{"formula": "TiHfN2", "sg": "P4/mmm", "xc": "DFT-LDA", "near-Fermi-level density of states (DOS, window half-width ≈ 0.4 eV) [states/eV per atom]": 0.396, "GH [GPa]": 190.1, "VRH Young's modulus [GPa]": 471.7, "isotropic Poisson ratio (VRH)": 0.241, "vL (polycrystal) [km s⁻¹]": 7.348, "transverse sound velocity vt of the polycrystalline aggregate [km s⁻¹]": 4.294}
{"formula": "Si7Ge", "sg": "P-43m", "xc": "Tersoff (force field)", "maximum zone-centre vibrational frequency of the computational cell [cm⁻¹]": 527.4, "ΔH_mix from the Fd-3m end members Ge and Si [meV atom⁻¹]": 3.062}
{"formula": "SnZn2GeO6", "sg": "R3", "xc": "GGA-PBE", "unit-cell parameter a [Å]": 5.215, "c-axis lattice parameter [Å]": 13.76}
{"formula": "CuPt-type GaInAs2(11-20)", "case": "8.3-Å-thick slab", "xc": "HSE06 hybrid DFT", "calculated min. direct gap [eV]": 1.730, "experiment": "Ga0.5In0.5As (alloy, F-43m): band gap = 0.72 eV (polycrystal, 300 K, direct, n = 5e16 to 2.5e18 cm-3, photoconductivity)"}
{"formula": "GaAl2PAs2(100)", "sg": "Imm2", "case": "9.9-Å-thick slab", "xc": "GGA-PBE", "remark": "doubtful: it includes the strain energy of another functional's geometry", "γ_surf [J/m^2]": 0.72}
{"formula": "cubic Li3Sb(110)", "case": "9.2-Å-thick slab", "xc": "HSE06@PBE", "calculated VBM–CBM gap [eV]": 1.40, "experiment": "bulk Li3Sb (β, Fm-3m): band gap = 1.25 eV"}
{"formula": "zinc-blende AlP", "sg": "F-43m", "case": "(110) surface, 7.7 Å film", "xc": "HSE06@PBE", "calculated VBM–CBM gap [eV]": 2.12, "experiment": "bulk AlP (zincblende, F-43m): band gap = 2.45 eV (298 K, indirect)"}
{"formula": "Al6NbHf(010)", "sg": "C2/m", "case": "7.8-Å-thick slab", "xc": "PET-MAD-S 1.6 (machine-learned potential)", "γ_surf [J/m^2]": 1.98}
{"formula": "CdPbTe2", "sg": "R-3m", "case": "Cd_{Te} (q = 0), 28-atom simulation cell", "xc": "GGA-PBEsol", "near-Fermi-level density of states (DOS, window half-width ≈ 0.4 eV) [states/eV per atom]": 0.250}
{"formula": "Al3ScN4(010)", "sg": "Cm", "case": "6.4-Å-thick slab", "xc": "GGA-PBEsol", "electron affinity χ [eV]": 2.53}
{"formula": "Zn2BaP2(100)", "sg": "I4/mmm", "case": "7.9-Å-thick slab", "xc": "AM05", "E_vac − E_VBM [eV]": 3.62, "experiment": "Zn2BaP2 (I4/mmm): ionisation energy = 4.9 eV (powder, photoelectron yield spectroscopy)"}
{"formula": "TiHfGe2(010)", "sg": "Amm2", "case": "7.6-Å-thick slab", "xc": "PET-OMat-S (machine-learned potential)", "γ_surf [J/m^2]": 1.48}